HSE06 gives chalcopyrite cadmium germanium arsenide ((110) biaxial strain, ε = -0.75%) a calculated E_g^dir of 0.566 eV. Experiment gives unstrained CdGeAs2 (I-42d) a band gap of 0.57 eV.
r2SCAN gives tetragonal Zr4TiMg5 intermetallic (space group P4/mmm) a reflectance (589 nm) of 63.23 %, a refractive index at 589 nm of 3.210, an extinction coefficient at 589 nm of 4.147, a refractive index at 193 nm of 1.888 and an extinction coefficient at 193 nm of 1.767.